DFT results

formula, symmetry, expt., functional, remark, calculated energy gap [eV]
NiS2, R-3m, "NiS2 (cubic pyrite, Pa-3): band gap 0.3 eV (300 K, optical studies)", DFT-HSE06, -, 0.55
Ag1 Cl4 K1 Zn1, "P2₁/m, No. 11", -, DFT-HSE06, -, 4.70
Ti3Ni7As4, C2/m, -, DFT-HSE06, -, 0.00
H2 Se1 Tl2, "C2/m, No. 12", -, DFT-HSE06, -, 1.29
H2 I3 K3, "C2/m, No. 12", -, DFT-HSE06, -, 5.30
Ba2 Ge1 S4, "Pnma, No. 62", -, DFT-HSE06, -, 3.36
K3 N3 Os1, "Cmcm, No. 63", -, DFT-HSE06, -, 3.51
Ga1 Na1 P2 S6, "Fdd2, No. 43", -, DFT-r2SCAN, -, 2.35
Ag1 As1 Ca1 O4, "I4̄, No. 82", -, DFT-HSE06, -, 3.50
Ag2FeInO4, P-3m1, -, DFT-HSE06, -, 1.94
Br1 Cl1 O1 Rb4, "Cmcm, No. 63", -, DFT-HSE06, -, 1.70
ZrNi2ZnAl4, I4/mmm, -, DFT-r2SCAN, -, 0.00
B2 Ru5 Sb1 Sc2, "P4/mbm, No. 127", -, DFT-r2SCAN, -, 0.00
K3 O8 P2 Sm1, "P2₁/m, No. 11", -, DFT-HSE06, 4f levels left out, 6.84
Ni1 Si3 Zr1, "Cmmm, No. 65", -, DFT-r2SCAN, -, 0.00
olivine-type Mg₂SnSe₄, -, -, DFT-HSE06, -, 2.37
Br2 Ca1 Cu1 O2 Sr1, "I4mm, No. 107", -, DFT-HSE06, -, 2.86
K2Pt(CN)4Br2, P21/c, -, DFT-HSE06, -, 3.19
Ag4 Al3 La2 Mg1, "P4̄m2, No. 115", -, DFT-r2SCAN, -, 0.00
Br4 Cl3 Cs8 H1, "R3̄m, No. 166", -, DFT-HSE06, -, 4.10
Nb2 Ni1 S5, "Cmcm, No. 63", -, DFT-HSE06, -, 0.33
Cs1 Ga1 S4 Sn1, "P2₁/m, No. 11", "Cs1 Ga1 S4 Sn1 (β, cubic, Pa-3): band gap 2.92 eV", DFT-HSE06, -, 2.92
Au2 Cs2 O1 Tl2, "C2/m, No. 12", -, DFT-HSE06, -, 0.00
Ce1 Ga4 Na1 S8, "Fddd, No. 70", -, DFT-HSE06, -, 3.22